crystal, symmetry, system, measured, functional, remark, result
NaLaZr2O6, I-42m, +1.5% biaxial strain in the (001) plane, -, DFT (PBE), -, out-of-plane strain ε⊥ for the (001) orientation -0.860 %
FeCl2, R-3m, +0.75% biaxial strain in the (0001) plane, "unstrained FeCl2 (R-3m): saturation moment per atom = 1.467 μB (single crystal, in a saturating field, 4.2 K, saturation magnetisation above the metamagnetic transition)", LDA (VWN), -, net magnetization 1.3 μB per atom
Ba3ZrSn2O9, P4/mmm, uniaxial strain ∥ [001]: -0.5%, -, rev-vdW-DF2, -, calculated band-gap energy 1.5 eV
MgGeNP, P3m1, -, -, DFT (PBEsol), -, ε(0) 11
ordered Na0.8Li0.2Br, I4/mmm, -, -, DFT (PBEsol), -, bulk modulus B0 23 GPa
LaIrSi3, I4mm, "-2.25% biaxial strain in the (110) plane, other dimensions held", -, r2SCAN meta-GGA, without LO-TO splitting, top zone-centre optical mode 412 cm-1
4H-zinc sulfide, P63mc, "(0001) biaxial strain, ε = -0.8%", -, DFT (PBEsol), -, energy difference ΔE with respect to the unstrained lattice 1.398 meV/atom; avg. in-plane stress (+ = tension) -1.279 GPa
GaAl2InN4, Pmm2, -, -, HSE06@PBE, -, calculated band-gap energy 1.8 eV
Pb2SeTe, P4mm, +0.5% uniaxial strain along [001], "unstrained PbSe0.5Te0.5 (alloy, Fm-3m): band gap = 0.3 eV (300 K, optical gap)", HSE06@PBE, -, "calculated direct gap Eg,dir 0.751 eV"
Ti4Ir7Co, C2/m, at 2.5 GPa, -, DFT (PBEsol), -, average volume per atom 15 Å3/atom
Cu2MnGaSe4, I-4, -1.6% biaxial strain in the (001) plane, -, DFT (PBEsol), -, average DOS within approximately ±0.2 eV of the Fermi level 0.327 states/eV per atom; electron spin polarization in an energy window around EF 99.29 %; largest on-site spin moment 4.030 μ_B
Fe4Co3Ni, Cmmm, -, -, DFT-LDA, doubtful: it includes the strain energy of another functional's geometry, enthalpy of formation 0.1 eV per atom
HfMoZr2Te8, -, 2D sheet, -, DFT (PBEsol), -, workfunction 4.8 eV
ordered Sn1.5Ge1.5N4, R-3m, "(0001) biaxial strain, ε = +0.75%", -, DFT (PBEsol), -, average volume per atom 12 Å3/atom
Cd4SSeTe2, Pm, -, -, MACE-MPA-0 (machine-learned potential), -, average volume per atom 32 Å3/atom
ordered In1.5Al0.5O3, R3, -, -, HSE06@PBE, -, "calculated direct gap Eg,dir 3.201 eV"